Calculated properties

Crystal, Symmetry, Case, Theory, Remark, Result, measured
YAlN2, R-3m, -, MACE-MPA-0 (machine-learned potential), -, volume 11.5 Å³/atom, -
InGaN2, P3m1, -, HSE06+D3(BJ), -, calculated lowest direct band-gap energy E_dir 1.442 eV, "In0.5Ga0.5N (alloy, wurtzite, P63mc): band gap = 1.75 eV (film, 295 K, optical absorption)"
InSe, -, nanosheet, LDA, -, calculated lowest direct band-gap energy E_dir 2.044 eV, -
RuMoV2, Fm-3m, external pressure of 6 GPa, WC, -, volume 13.3 Å³/atom, -
ordered Ge0.1Si0.9, R3m, (0001) in-plane biaxial strain of -1.5%, LDA, doubtful: the gap is so narrow that the bands may be inverted, electron effective mass 0.26 m0, -
1T-PtSe2, -, -, r²SCAN+rVV10, doubtful: it relaxed to a cell whose proportions differ from the given one's by over 8%, "near-Fermi-level density of states (DOS, window half-width ≈ 0.2 eV) 0.110 states/eV per atom", -
La4B2N5, C2/m, -1.6% uniaxial strain along [100], PBEsol, -, lattice parameter a 12.34 Å; b-axis lattice constant 3.665 Å; c 9.053 Å; crystal density 6.752 g/cc; mean nearest-neighbour distance 1.927 Å; shortest center-to-vertex distance in the La coordination polyhedron 2.443 Å, -
double perovskite ReSr2LiO6, Fm-3m, "+3% [111] uniaxial strain, lateral dimensions fixed", r²SCAN+SOC, -, electron effective mass 1.06 m0, -
SnFe3, Pm-3m, -, revTPSS, -, "near-Fermi-level density of states (DOS, window half-width ≈ 0.2 eV) 0.690 states/eV per atom; average Fermi velocity 3.349 10⁵ m/s; spin polarization around the Fermi energy -12.84 %; largest on-site spin moment 2.375 Bohr magnetons", "SnFe3 (P63/mmc): ordered moment = 2.27 μB (single crystal, for Fe, 2 K, SQUID saturation magnetisation per Fe)"
CuCo3, P-3m1, (11-20) in-plane biaxial strain of -0.75%, MEAM (force field), -, "E_strain 1.244 meV per atom; average in-plane normal stress (+ tensile, − compressive) -2.376 GPa", -
CuAuO2, R-3m, at 2 GPa, PBE, -, net spin moment 0.27 μ_B/atom, -
HgCdSTe, P3m1, -, r2SCAN, -, minimum optical phonon frequency ω_min at the Γ point (imaginary modes negative) 19.20 cm^-1, -
TaCl2I2, Immm, +4.5% shear strain between [010] and [100], PBE0@PBE, -, calculated lowest direct band-gap energy E_dir 2.635 eV, -
ordered Cd0.5Zn0.5Te, Pmc2_1, -, PET-MAD-S 1.6 (machine-learned potential), -, minimum optical phonon frequency ω_min at the Γ point (imaginary modes negative) 29.72 cm^-1, -
MoW2NbS5Te3, Pm, (001) in-plane biaxial strain of -2%, r²SCAN+D3(BJ), -, "near-Fermi-level density of states (DOS, window half-width ≈ 0.4 eV) 0.358 states/eV per atom; E_strain 10.16 meV per atom; average in-plane normal stress (+ tensile, − compressive) -3.743 GPa", -
CaMgO2, R-3m, (11-20) in-plane biaxial strain of -2%, PBE, -, "direction-averaged hole mass mh (harmonic mean) 0.905 m0; E_strain 8.059 meV per atom; average in-plane normal stress (+ tensile, − compressive) -5.638 GPa", -
ordered ZrBr2.5Cl1.5, P1, -, PBE+D2, doubtful, direction-averaged hole mass mh (harmonic mean) 1.598 m0, -
ordered Mg0.5Zn0.5O, P3m1, (0001) in-plane biaxial strain of +2.4%, PET-OMat-S+D3(BJ) (machine-learned potential), without LO-TO splitting, ω_max(Γ) 516 cm^-1, -
Ge2ScSbTe5, Cm, -, PBEsol, -, volume 29.0 Å³/atom, -
ordered W0.5Mo0.5N, P3m1, "(0001) in-plane biaxial strain of +3%, no out-of-plane cell relaxation", rSCAN, -, "near-Fermi-level density of states (DOS, window half-width ≈ 0.4 eV) 0.403 states/eV per atom", -
AlInCu2O4, P2/m, -, GW (G0W0 from PBE), -, calculated bandgap 2.27 eV, -
Cd2Mg5O7, I4/mmm, (001) in-plane biaxial strain of -3%, PBE, -, volume 10.7 Å³/atom, -
ordered Si1.5Sn0.5C, P3m1, (0001) in-plane biaxial strain of +1.2%, PET-OMat-S (machine-learned potential), -, volume 16.2 Å³/atom, -
Al7Pt, Cmmm, -, EAM (force field), without LO-TO splitting, ω_max(Γ) 307 cm^-1, -